First-principles data

MACE-MPA-0 (a learned potential that was trained on PBE), at its own relaxed structure and not DFT's predicts that L21 Ni2HfAl has a ΔE_f of -0.63 eV per atom. As measured, it has a formation enthalpy of -0.6032 eV/atom (high-temperature direct synthesis calorimetry).
MS2 gives iridarsenite (IrAs2) (space group P21/c) a computed band gap E_g of 0.96 eV. In the lab, IrAs2 (P21/c) shows an optical gap of 1.0 eV (300 K, direct, approximate).
HSEsol predicts that tetragonal spinel manganese(II,III) oxide has a computed E_g^dir of 2.87 eV.
rVV10 predicts that bcc molybdenum has a bulk modulus of 253 GPa. In the lab, it shows a bulk modulus of 261 GPa (fiber).